Calculated properties

According to r2SCAN+U, Cs3Co2O5 in C2/m has a cell volume per atom of 21 Å³ per atom.

At the DFT-r2SCAN level, MgBeZnAs2 in P3m1 shows a cell volume per atom of 18 Å³ per atom.

At the DFT-r2SCAN level, brucite Mg(OH)2 in P-3m1 shows a cell volume per atom of 8 Å³ per atom. In experiments on it, the volume is 8.15 Å³/atom (diffraction).

According to DFT-PBE, monoclinic sodium tungsten oxide Na2WO4 in P2/c, No. 13 has a cell volume per atom of 15 Å³ per atom. When Na2WO4 (Fd-3m) is measured, the volume is 13.59 Å³/atom (298 K, diffraction).

According to r2SCAN+rVV10, rhombohedral lead manganese rhenium oxide Pb2MnReO6 in R3m, No. 160 has a cell volume per atom of 13 Å³ per atom.

According to DFT-PBE, tetragonal chromium manganese boride Cr2MnB2 in P4/mbm, No. 127 has a cell volume per atom of 9 Å³ per atom.

According to DFT-PBE, ZrSiH in Cmcm has a cell volume per atom of 12 Å³ per atom.

According to DFT-r2SCAN, rhombohedral Th2Fe2Co9Ni6 intermetallic in R-3m, No. 166 has a cell volume per atom of 13 Å³ per atom.

At the DFT-PBE level, CrNiSi2 in P21 shows a cell volume per atom of 12 Å³ per atom.

At the DFT-r2SCAN level, rhombohedral sodium bismuth titanium oxide NaBiTi2O6 in R-3, No. 148 shows a cell volume per atom of 14 Å³ per atom.

According to DFT-PBE, CsCl-type TiN has a cell volume per atom of 9 Å³ per atom. In experiments on TiN (Fm-3m), the volume is 9.51 Å³/atom (diffraction).

At the r2SCAN+rVV10 level, SbAsTe3 in R3c shows a cell volume per atom of 37 Å³ per atom.

According to DFT-r2SCAN, orthorhombic silver barium oxide AgBa2O3 in Immm, No. 71 has a cell volume per atom of 18 Å³ per atom.

According to r2SCAN+U+rVV10, tetragonal rubidium tungsten bromide Rb2WBr6 in P4/mnc, No. 128 has a cell volume per atom of 32 Å³ per atom. As measured, Rb2WBr6 (Fm-3m) has a volume of 32.06 Å³/atom (diffraction).

At the DFT-PBE level, tetragonal Ba1 Fe1 I1 Mg2 Te4 in I4/mcm, No. 140 shows a cell volume per atom of 30 Å³ per atom.

At the r2SCANh level, KNaTa2O6 in Fm-3m shows a cell volume per atom of 12 Å³ per atom.